{"compound": "WMoVC3", "space_group": "P-6", "method": "PET-OMat-S (machine-learned potential)", "Voigt–Reuss–Hill shear modulus [GPa]": 208.5, "E_Hill [GPa]": 520.0, "c11 [GPa]": 591.7, "c12 [GPa]": 183.5, "c13 [GPa]": 191.5, "c33 [GPa]": 793.4}
{"compound": "NbS2Br2", "space_group": "P-1, no. 2", "method": "r²SCAN+D3(BJ)", "mass per unit volume [g cm⁻³]": 4.305, "⟨dNN⟩ [Å]": 2.394, "a [Å]": 6.563, "unit-cell parameter b [Å]": 6.570, "unit cell dimension c [Å]": 7.263, "average first-shell bond length around the S site [Å]": 2.011, "observed": "a = 6.52, b = 6.58, c = 7.25 Å (on the paper's own axes)"}
{"compound": "Rb2SnMg2Te4", "space_group": "C2/m", "method": "MS0", "hole conductivity effective mass (directional harmonic mean) [m_0]": 0.660}
{"compound": "PdGe2", "space_group": "Pnnm", "method": "DFT (r2SCAN)", "mean atomic volume [Å^3/atom]": 18}
{"compound": "Ga4InAgS4Se4", "space_group": "P-42m, no. 111", "system": "sheared by +0.75% between the [110] and [001] axes", "method": "hybrid DFT (HSE06)", "calculated energy band gap [eV]": 1.3}
{"compound": "BiSe2S3F", "space_group": "P1, no. 1", "method": "PET-MAD-S 1.6+D3(BJ) (machine-learned potential)", "bulk elastic modulus [GPa]": 16}
{"compound": "Co5IrNb2", "space_group": "Amm2, no. 38", "method": "PET-OMat-S (machine-learned potential)", "remark": "without LO-TO splitting", "highest Γ-point phonon frequency [cm⁻¹]": 261}
{"compound": "RuHf2", "space_group": "P-3m1, no. 164", "method": "DFT (PBEsol)", "remark": "without LO-TO splitting", "highest Γ-point phonon frequency [cm⁻¹]": 174}
{"compound": "HfCu2BaSe4", "space_group": "I222, no. 23", "method": "rMS-RPBEl", "formation energy from the elements [eV per atom]": -1.0}
{"compound": "V2SiO5", "space_group": "I4_1/amd, no. 141", "system": "uniaxially strained by -1.5% along [001]", "method": "DFT (PBEsol)", "frequency of the lowest Γ-point optical mode (negative values denote imaginary frequencies) [cm⁻¹]": 115.3}
{"compound": "AlInNi2Pt2Ti2", "space_group": "P-4m2, no. 115", "system": "at p = 9 GPa", "method": "vdW-DF3-opt2", "DOS within ~0.2 eV of EF [states/eV per atom]": 0.792}
{"compound": "PdLaMgSi2", "space_group": "I-4m2, no. 119", "method": "MACE-MPA-0 (machine-learned potential)", "remark": "without LO-TO splitting", "highest Γ-point phonon frequency [cm⁻¹]": 399}
{"compound": "Zn3CdMg2S6", "space_group": "P3m1, no. 156", "method": "MACE-MPA-0+D3(BJ) (machine-learned potential)", "formation energy from the elements [eV per atom]": -1.0}
{"compound": "Al7Rh", "space_group": "P4/mmm, no. 123", "method": "hybrid DFT (HSE06)", "DOS within ~0.2 eV of EF [states/eV per atom]": 0.272}
{"compound": "ZnRuZr2", "space_group": "P4/mmm, no. 123", "system": "lattice fixed to that of Ti2RuZn", "method": "r²SCAN+rVV10", "DOS within ~0.2 eV of EF [states/eV per atom]": 0.371, "mean Fermi velocity ⟨vF⟩ [10⁵ m/s]": 4.603}
{"compound": "Ni3SnN", "space_group": "Pm-3m", "system": "-3% biaxial strain in the (111) plane", "method": "hybrid DFT (HSE06)", "remark": "doubtful: the k-mesh, or the interpolation on it, may be too coarse; without LO-TO splitting", "highest Γ-point phonon frequency [cm⁻¹]": 558}
{"compound": "PdCo2Pt", "space_group": "P4mm, no. 99", "method": "DFT (PBEsol)", "calculated energy band gap [eV]": 0.0}
{"compound": "GaTi2N", "space_group": "P6_3/mmc, no. 194", "method": "WC", "DOS within ~0.2 eV of EF [states/eV per atom]": 0.412}
{"compound": "InLiNa2Cl6", "space_group": "R3, no. 146", "method": "DFT (r2SCAN)", "mean atomic volume [Å^3/atom]": 25}
{"compound": "AuInTe2", "space_group": "R3m", "method": "MACE-MPA-0 (machine-learned potential)", "formation energy from the elements [eV per atom]": -0.2}
{"compound": "Ag3CaGe", "space_group": "P4mm, no. 99", "method": "DFT (r2SCAN)", "electrical resistivity at 300 K [μΩ cm]": 27}
{"compound": "GaScBaTe4", "space_group": "P-42m, no. 111", "method": "DFT (PBEsol)", "hole conductivity effective mass (directional harmonic mean) [m_0]": 0.505, "Voigt–Reuss–Hill shear modulus [GPa]": 9.61, "E_Hill [GPa]": 25.45, "c11 [GPa]": 36.50, "c12 [GPa]": 11.78}
{"compound": "Cd4SSe2Te", "space_group": "R3m", "method": "DFT (PBEsol)", "formation energy from the elements [eV per atom]": -0.4}
{"compound": "CoLaBN", "space_group": "P4/nmm, no. 129", "method": "MACE-MPA-0 (machine-learned potential)", "mean atomic volume [Å^3/atom]": 13}
{"compound": "Al2MoTi3", "space_group": "P-3m1, no. 164", "method": "PET-OMat-S (machine-learned potential)", "remark": "without LO-TO splitting", "highest Γ-point phonon frequency [cm⁻¹]": 354}
{"compound": "Cd2BaCs2Se4", "space_group": "C2/m, no. 12", "method": "DFT (r2SCAN)", "mean atomic volume [Å^3/atom]": 36}
{"compound": "Ni4SiGe", "space_group": "Imma", "method": "DFT (PBEsol)", "remark": "without LO-TO splitting", "highest Γ-point phonon frequency [cm⁻¹]": 438}
{"compound": "PbCs2S2O8", "space_group": "R-3m, no. 166", "method": "mBJ", "calculated energy band gap [eV]": 6.2}
{"compound": "GaB3N3P", "space_group": "R3m, no. 160", "method": "DFT (r2SCAN)", "frequency of the lowest Γ-point optical mode (negative values denote imaginary frequencies) [cm⁻¹]": 140.3}
{"compound": "SrBaTeBr2", "space_group": "P2/m, no. 10", "method": "r²SCAN+D3(BJ)", "hole conductivity effective mass (directional harmonic mean) [m_0]": 0.877, "frequency of the highest optical mode at Γ in the computed cell [cm⁻¹]": 148.0, "mixing enthalpy with respect to R-3m Sr2TeBr2 and R-3m Ba2TeBr2 [meV atom⁻¹]": 3.951}
{"compound": "CdSiF6", "space_group": "Fm-3m, no. 225", "method": "r²SCAN+D4", "remark": "doubtful", "hole conductivity effective mass (directional harmonic mean) [m_0]": 3.958}
{"compound": "Nb2LiNaO4", "space_group": "P-6m2, no. 187", "system": "periodic 2/2 multilayer", "method": "DFT (PBEsol)", "electron effective mass m* [m_0]": 1.39}